compound & space group & case & method & remark & result & lab value \\
\hline
cubic tricobalt tetroxide & - & - & MS2 & in its own antiferromagnetic order & magnetic moment 0.00 μ_B/atom & - \\
2H-tungsten diselenide & - & - & DFT (r2SCAN) & - & lattice constant a 3.315 Å; c-axis length 13.718 Å & a = 3.28 Å \\
Ag7AsS6 & P213 & - & DFT (PBEsol) & - & lattice constant a 10.343 Å & a = 10.475 Å (diffraction) \\
monoclinic zirconium triselenide & P2₁/m, No. 11 & on the r2SCAN+rVV10 structure & r2SCAN+rVV10 with independent particles and r2SCAN+rVV10's gap & at long wavelengths & refractive index 3.26; birefringence δ 0.673 & - \\